DFT results

formula  space group  system  theory  remark  result  observed
Ni3Te4  R-3m  at 15 GPa  PBEsol+DMFT  -  max. long-lived d moment (PM state) 0.101 Bohr magnetons; highest instantaneous on-site magnetic moment of the d electrons 0.977 Bohr magnetons; QP mass enhancement 1.220  -
CaSn2Zn3O6  P4mm  -  rev-vdW-DF2  -  volume per atom 16.2 Å^3/atom  -
GeAs4STe6  P-3m1  +1% biaxial strain in the (0001) plane  rev-vdW-DF2  -  volume per atom 27.0 Å^3/atom  -
F<sub>4</sub>HTl<sub>5</sub>  C2/m, #12  -  PBEsol  doubtful  electron effective mass m* 0.38 mₑ  -
C11H13ClN2O  P-1  +1.5% uniaxial strain along [100], other dimensions held  HSE06+D3  -  calculated smallest direct gap 4.206 eV  -
BaSn2O5  C2/m  -  SOGGA  doubtful: it includes the strain energy of another functional's geometry  E<sub>f</sub> -2.02 eV atom⁻¹  -
Ni<sub>13</sub>Pd<sub>2</sub>  P-1, #2  -  PET-OMat-S (machine-learned potential)  -  min. optical phonon freq. at Γ (imag. as negative) 118.0 cm^-1  -
cadmium metasilicate (CdSiO<sub>3</sub>)  Pnma, #62  -  HSE06  -  calculated band-gap energy 4.39 eV  CdSiO3 (P21/c): band gap 5.1 eV (powder, 10 K, synchrotron UV-VUV luminescence excitation edge)
silver tetrachloroaurate (AgAuCl<sub>4</sub>)  C2/m, #12  +4.5% uniaxial strain along [001], other dimensions held  HSE06+D3  -  calculated band-gap energy 2.00 eV  -
TlNO2  P3121  -  GLLB-SC  -  calculated band-gap energy 3.41 eV  -
MoZn<sub>12</sub>  Im-3, #204  -  HSE12s  -  density of states within about 0.4 eV of the Fermi energy 0.247 states/eV per atom  -
Cr<sub>2</sub>MoS<sub>2</sub>Se<sub>4</sub>  P3m1, #156  -  HSE06  -  calculated smallest direct gap 1.128 eV; median of the energy distribution of optical transitions 3.536 eV  -